{"compound": "SmGaGe", "space_group": "I4₁md", "method": "the Hubbard-I limit (on PBEsol, with multiplets scaled to measurement)", "height of the empty 4f level above the Fermi level [eV]": 1.01, "valence of the lanthanide in the Hubbard-I limit": 3}
{"compound": "Sm₂Bi", "space_group": "Pnma", "method": "the Hubbard-I limit (on PBEsol, with multiplets scaled to measurement)", "height of the empty 4f level above the Fermi level [eV]": 0.40, "valence of the lanthanide in the Hubbard-I limit": 3}
{"compound": "SmAu₂Ge₂", "space_group": "I4/mmm", "method": "the Hubbard-I limit (on PBEsol, with multiplets scaled to measurement)", "height of the empty 4f level above the Fermi level [eV]": 0.51, "valence of the lanthanide in the Hubbard-I limit": 3}
{"compound": "Sm2Rh3Ga", "space_group": "R-3m", "method": "the Hubbard-I limit (on PBEsol, with multiplets scaled to measurement)", "height of the empty 4f level above the Fermi level [eV]": 1.28, "valence of the lanthanide in the Hubbard-I limit": 3}
{"compound": "Sm₂SbN", "space_group": "P4/nmm", "method": "the Hubbard-I limit (on PBEsol, with multiplets scaled to measurement)", "height of the empty 4f level above the Fermi level [eV]": 2.13, "valence of the lanthanide in the Hubbard-I limit": 3}
{"compound": "La₃SmAl₂", "space_group": "Pmc2₁", "method": "the Hubbard-I limit (on PBEsol, with multiplets scaled to measurement)", "height of the empty 4f level above the Fermi level [eV]": 0.50, "valence of the lanthanide in the Hubbard-I limit": 3}